Within PET-OMat-S (machine-learned potential), Ni2 Pt1 (P2/m, monoclinic) is found to have a V/N of 12.6 Å³ per atom.

Within PBE+U, Co1 Mn3 O8 Ti2 (I2₁2₁2₁, orthorhombic) is found to have a V/N of 11.9 Å³ per atom.

Within DFT (PBE), ordered Ga₀.₅Al₀.₅As (P3m1, trigonal) (+4.5% (0001) biaxial strain) is found to have a V/N of 25.4 Å³ per atom.

Within DFT (PBE), Ga3AlSb3As (Amm2) (+2.4% biaxial strain in the (001) plane) is found to have a V/N of 29.1 Å³ per atom.

Co3 Fe1 Ni3 Pd1 (P4mm, tetragonal) was studied in MACE-MPA-0 (machine-learned potential), where its V/N equals 11.7 Å³ per atom.

Fe3 Ni1 Pt1 (P4mm, tetragonal) ([001] axis strained uniaxially by +1.6%) was studied in PET-OMat-S (machine-learned potential), where its V/N equals 12.6 Å³ per atom.

Within rev-vdW-DF2, SnWO5 (Pmc21) is found to have a V/N of 15.5 Å³ per atom.

In experiments on Si3N4 (P63/m), the volume is 10.39 Å³/atom (200 K, diffraction). beta-silicon nitride (P6₃/m, hexagonal) (relaxed from P63) was studied in DFT (PBE), where its V/N equals 10.6 Å³ per atom.

Mg1 O2 Sn1 (P4mm, tetragonal) was studied in r2SCAN+rVV10, where its V/N equals 17.3 Å³ per atom.

Hg1 Se1 Sn1 Te1 (Pmm2, orthorhombic) ([001] axis strained uniaxially by -1%) was studied in DFT (PBEsol), where its V/N equals 27.3 Å³ per atom.

Experiment gives KCuCl3 (P21/c) a volume of 24.06 Å³/atom (diffraction). Within DFT (PBE), KCuCl₃ (potassium trichlorocuprate(II)) (Pm3̄m, cubic) is found to have a V/N of 22.9 Å³ per atom.

Al2 In1 Sb3 (Cm, monoclinic) was studied in DFT (PBEsol), where its V/N equals 31.0 Å³ per atom.